fcc Cr: calculated and measured properties

Lattice constant a: calculated: GGA-PBEsol 3.58 Å; GGA-PBE 3.621 Å; r²SCAN 3.586 Å | lab: 3.68 Å (diffraction)
Volume: calculated: r2SCAN+rVV10 11.45 Å³/atom; PET-OMat-S (machine-learned potential) 11.82 Å³/atom; MACE-MPA-0 (machine-learned potential) 12.08 Å³/atom; ADP (force field) 13.43 Å³/atom; SevenNet-0 (machine-learned potential) 11.9 Å³/atom; RPBE 12.1 Å³/atom; DFT-LDA 11.09 Å³/atom; GGA-PBEsol 11.43 Å³/atom; TPSS 11.49 Å³/atom; HSE 11.34 Å³/atom; CHGNet 0.3.0 (machine-learned potential) 12 Å³/atom; r²SCAN 11.52 Å³/atom; GGA-PBE 11.87 Å³/atom; r2SCAN-L 11.58 Å³/atom | lab: 12.46 Å³/atom (diffraction)